DFT results

We ran r²SCAN on CaLaN<sub>4</sub> [C2] and found that its r2SCAN square-wire resistivity ρ (w = 8 nm, T = 300 K, any SOC correction included) is 31.3 micro-ohm cm, its electron Drude lifetime τ<sub>D</sub> at T = 300 K from r2SCAN, with spin–orbit correction if any is 8.8 fs, its phonon-limited resistivity at 77 K from the Ziman formula (r2SCAN, including any spin-orbit correction) is 2.61 micro-ohm cm, its plasma frequency (r2SCAN, with any SOC correction) is 4.86 eV, its (1/ρ)(dρ/dT) of the phonon-limited resistivity at 300 K in r2SCAN with any SOC correction is 0.404 % per K and its resistivity anisotropy ρ<sub>max</sub>/ρ<sub>min</sub> (r2SCAN, with any spin-orbit correction) is 3.72. When tetragonal thallium monosulfide [I4/mcm] is calculated with self-consistent phonons (a learned potential corrected by r2SCAN+rVV10, on DFT's structure as the potential relaxed it when warm), the SCPH stabilisation temperature with a machine-learned force field corrected to the r2SCAN level is 0.0 K, the σ^A (600 K, SCPH, r2SCAN-corrected MLIP, no zero-point motion) is 0.40, the static frequency of the softest cell-doubling mode at 600 K (SCPH, r2SCAN-corrected potential) is 13 1/cm, the lowest static optical phonon frequency at Γ (SCPH, r²SCAN-corrected potential, 600 K) is 20 1/cm, the static frequency of the lowest zone-center optical phonon, if polar, at 600 K (SCPH, r2SCAN-corrected potential) is 20 1/cm and the lowest static phonon frequency in the supercell at 600 K (SCPH, r2SCAN-corrected potential) is 12 1/cm. In experiments on SnS (Fm-3m), the volume is 24.39 Å³/atom (diffraction). We ran r²SCAN on rock salt tin(II) sulfide and found that its V/N is 24.5 Å^3/atom. We ran derived from perturbation theory for the dielectric response (r2SCAN) on Pb<sub>7</sub>SnTe<sub>8</sub> [Fm-3m] and found that its highest principal index of refraction is 5.05 and its average Sn BEC is 6.38 e.